Formula	Space group	Case	Theory	Remark	Result	expt.
Y3HfN4	Cmmm	-	r²SCAN	-	net magnetization 0.0 Bohr magnetons per atom	-
Zn4TeSe3	R3m	-	r²SCAN+rVV10	-	net magnetization 0.0 Bohr magnetons per atom	-
(103) tetragonal spinel Zn2GeO4 surface	-	-	r²SCAN	may be polar	specific surface energy 1.4 J/m^2	-
CdAlBO4	I-4	-	r²SCAN+rVV10	-	calculated density 4.53 g/cm^3; energy relative to competing phases 29 meV atom⁻¹; cohesive energy 5.75 eV atom⁻¹	-
HgCdO2	C2/m	-	HSE06+D3	-	average volume per atom 15 A^3/atom	volume = 15.04 Å³/atom (diffraction)
K2PtC2	P-3m1	-	G0W0 with spin-orbit coupling	-	calculated band gap Eg 1.7 eV	-
Cr16Ta15NbO88	R3m	-	r²SCAN+rVV10	-	formation energy from the elements -2.4 eV atom⁻¹	-
MnNbCl6	P-31c	-	r²SCAN+U+rVV10	-	exfoliation energy normalised by in-plane area 11.7 meV Å⁻²	-
(010) ZrGe3 surface	Cmcm	-	r²SCAN	-	ΔE_H* (r2SCAN) -0.28 eV	-
Nb4SiC2	Cmcm	-	r²SCAN	-	formation energy from the elements -0.7 eV atom⁻¹	-
CsCl-type TiFe	-	-	r²SCAN	-	mean energy for a set of vacant lattice sites 1.84 eV	-
RbGdW2O8	C2/c	-	r²SCAN+U	-	calculated smallest direct band-gap energy Eg,dir 4.19 eV	-
CoB12S11O54	P1	-	r²SCAN+rVV10	the magnetic order is undecided	net magnetization 0.0 Bohr magnetons per atom	-
SrYNi	Cmcm	-	r²SCAN	-	bulk modulus B 29 GPa	-
Cu3Au-type La3In	-	-	PBEsol	-	bulk modulus B 44 GPa	-
LaAsO4	I41/a	-	r²SCAN	-	calculated density 5.77 g/cm^3; energy relative to competing phases 8 meV atom⁻¹; cohesive energy 5.63 eV atom⁻¹	-
Si64O	R-3m	-	r²SCAN	-	calculated density 2.31 g/cm^3; cohesive energy 4.68 eV atom⁻¹	-
LaPdGe2	Cmcm	-	r²SCAN, from the Fermi surface	-	mean intraband plasma frequency 4.26 eV	-
Mn2Ni2GeSi	Pmc21	-	r²SCAN	-	highest magnetic moment on any atom 3.34 μ_B; magnetic polarization J 0.98 T; Fermi-level spin polarization magnitude 28 %; E(lowest non-FM order) − E(FM) 39 meV per magnetic atom	-
LiMg2IO6	R3	-	r²SCAN	-	average volume per atom 11 A^3/atom	-
Zr4O5N2	I4cm	-	r²SCAN+rVV10	-	self-trapped hole (STH) level above Ev 0.65 eV; self-trapped hole (STH) binding energy 0.225 eV	-
CaTeO3	Pnma	-	r²SCAN+U, scaled to measurement	-	Mn²⁺ emission energy (r2SCAN+U) 1.94 eV	-
(0001) La2Pt6Al surface	R-3m	-	RPBE	-	RPBE ΔE_ads(*H) -0.92 eV	-
CsVN2	Fd-3m	neutral vacancy on the N sublattice	r²SCAN	-	net moment change per monovacancy (ΔM_vac) 0.00 μ_B	-
monticellite (CaMgSiO4)	-	I-on-O substitution	the study of a defect in HSE06 (with r²SCAN's lattice and size correction)	-	HSE06 donor ionization energy 1.41 eV; defect acceptor ionization energy EA − EV calculated with HSE06 5.25 eV; depth of the deepest CTL from the closest band edge (HSE06 hybrid functional) 1.41 eV	-
GaNb3O9	Pmc21	-	r²SCANh	-	average volume per atom 12 A^3/atom	-
Ca5Sn3O	I4/mcm	-	r²SCAN	-	modulus of rigidity (G) 24 GPa; tensile modulus 59 GPa	-
MnGe2Se4	C2/m	-	r²SCAN+U+rVV10	-	modulus of rigidity (G) 15 GPa; tensile modulus 37 GPa	-
HfV2O6	P42/mnm	-	r²SCAN+U	-	calculated band gap Eg 0.8 eV	-
CuPt-ordered Ga2AsP	-	-	r²SCAN	-	modulus of rigidity (G) 52 GPa; tensile modulus 129 GPa	-
Fe3Rh2Ga3	R3m	-	r²SCAN	-	formation energy from the elements -0.3 eV atom⁻¹	-
β-Zr2O(PO4)2	-	-	HSE06	-	calculated band gap Eg 6.0 eV	-